Calculated properties

Experiment gives unstrained PtS (P42/mmc) a band gap of 0.64 eV (thermal gap). At the PBE level, tetragonal PtS (-1.5% biaxial strain in the (001) plane) shows a computed energy gap of 0.28 eV.

According to PBEsol, TiRu3Al2 [P-3m1] has a K0 of 226 GPa.

According to GLLB-SC, Ga3AlP4 [P-43m] has a hole eff. mass (directional harmonic avg.) of 0.279 m_0.

At the PBEsol level, AlBAs2 [P3m1] shows a G_Hill of 59.57 GPa, a VRH Young's modulus of 146.6 GPa, a C11 of 168.6 GPa, a C12 of 44.30 GPa and a C13 of 38.69 GPa.

According to RPBE, hexagonal close-packed Ti (at 3 GPa) (remark: doubtful) has a mean carrier speed at the Fermi energy of 2.584 10⁵ m/s.

At the PET-OMat-S (machine-learned potential) level, CdAl2O4 [Fd-3m] (on the lattice of ZnAl2O4) shows a polycrystalline longitudinal elastic wave velocity vl of 7.886 km s⁻¹, a vt (polycrystal) of 3.194 km s⁻¹ and a Debye temperature ΘD from the average sound velocity of 503.8 K.

At the vdW-DF-C09 level, KLiTe [P4/nmm] (at 1 GPa) (remark: doubtful) shows a hole eff. mass (directional harmonic avg.) of 0.613 m_0.

When unstrained BAs (zinc blende, F-43m) is measured, the bulk modulus is 148 GPa. According to PBEsol, cubic BAs [F-43m] (+1% biaxial strain in the (001) plane) has a K0 of 133 GPa.

At the PBEsol level, HfSiC2 [P3m1] (at 2 GPa) shows an atomic volume of 12.8 Å3/atom.

At the LDA level, CaMg2N2 [P-3m1] (-2.4% biaxial strain in the (0001) plane) shows an atomic volume of 12.2 Å3/atom.

At the MACE-MPA-0 (machine-learned potential) level, TaRuNiAl [P4mm] (remark: doubtful: it relaxed to a cell whose proportions differ from the given one's by over 8%) shows a ΔEf of -0.50 eV per atom.

As measured, ZnSe (F-43m) has a formation enthalpy of -163.2 kJ/mol (zincblende, 300 K). At the LDA level, zinc-blende ZnSe [F-43m] shows a ΔEf of -0.58 eV per atom.

At the r²SCAN level, B2 RuTi shows a DOS within ~0.2 eV of EF of 0.225 states/eV per atom, a mean carrier speed at the Fermi energy of 7.494 10⁵ m/s, a direction-averaged Drude plasma frequency of 4.715 eV and a directionally averaged resistivity–mean free path product of 16.53 10⁻¹⁶ Ω m².

According to r²SCAN, GaBAsSb [R3m] (+2.4% biaxial strain in the (0001) plane) has a softest optical mode frequency at q = 0 (negative if unstable) of 78.84 cm⁻¹.

According to PBEsol, NiAs-type TiAs [P63/mmc] has an atomic volume of 17.1 Å3/atom.

Experiment gives Ga2AlN3 (alloy, P63mc) a band gap of 4.09 eV (film, photoluminescence peak). According to PBE0@PBE, Ga2AlN3 [P3m1] has a computed smallest direct gap of 4.292 eV.